Simulation summary

## ScSbIn2O6 (R3)
HSE06 hybrid DFT results
calculated E_g (direct): 2.676 eV

## Ga3Al2P4Bi (R3m)
GFN1-xTB (tight binding) results
V/N: 24.5 Å3/atom

## La2Rh2PdGa3 (Amm2)
PET-MAD-S 1.6 (machine-learned potential) results
remark: without LO-TO splitting
highest optical phonon frequency at Γ: 236 cm^-1

## α-CW2 (P-3m1)
HSE06 hybrid DFT results
bulk elastic modulus: 347 GPa

## CaZnBiSb (I4/mmm), biaxially strained by +0.5% in the (100) plane
DFT (PBEsol) results
N(E) within ~0.2 eV of E_F: 0.208 states/eV per atom
strain energy: 0.093 meV/atom
average in-plane stress (tensile positive): 0.218 GPa

## chalcopyrite copper aluminum selenide
SevenNet-0 (machine-learned potential) results
bulk elastic modulus: 64 GPa
lab value: bulk modulus = 84 GPa (chalcopyrite)

## Ta2TiSiC4 (P3m1), P3m1 ordering, 30% unlike pairs
HSE06 hybrid DFT results
calculated energy band gap: 0.00 eV

## Ti2Cr (I4/mmm), biaxially strained by -3% in the (001) plane
HSE06 hybrid DFT results
N(E) within ~0.2 eV of E_F: 0.919 states/eV per atom
average Fermi velocity: 5.072 10⁵ m/s

## Ga2CrTeO8 (Cmmm), +2.4% biaxial strain in the (001) plane
SevenNet-0 (machine-learned potential) results
strain energy: 8.838 meV/atom
average in-plane stress (tensile positive): 5.168 GPa

## Mn2TiS4 (Cm), +1.6% biaxial strain in the (001) plane
SOGGA results
N(E) within ~0.2 eV of E_F: 0.628 states/eV per atom
spin polarization P close to the Fermi level: -1.13 %
highest spin moment of any atom: 4.041 μB

## C4H5NO4Se (P-1), uniaxially strained by +1.6% along [010]
MACE-MPA-0+D3(BJ) (machine-learned potential) results
V/N: 11.3 Å3/atom

## rocksalt americium monophosphide
DFT-LDA results
V/N: 21.6 Å3/atom
lab value: volume = 23.29 Å³/atom (diffraction)

## Ti2Ni6B (Fm-3m)
r2SCAN meta-GGA results
V/N: 11.1 Å3/atom

## Ca3IrO6 (Fm-3m)
r2SCAN meta-GGA results
remark: doubtful: the run may have ended in a false, metastable or unconverged electronic or spin state
enthalpy of formation: -2.12 eV/atom

## CoIr3 (Pm-3m), biaxially strained by -1.2% in the (001) plane
DFT (PBEsol) results
N(E) within ~0.2 eV of E_F: 1.380 states/eV per atom
average Fermi velocity: 4.089 10⁵ m/s
strain energy: 7.528 meV/atom
average in-plane stress (tensile positive): -7.768 GPa

## Ca8Pd (Fm-3m)
HSE06 hybrid DFT results
remark: without LO-TO splitting
highest optical phonon frequency at Γ: 196 cm^-1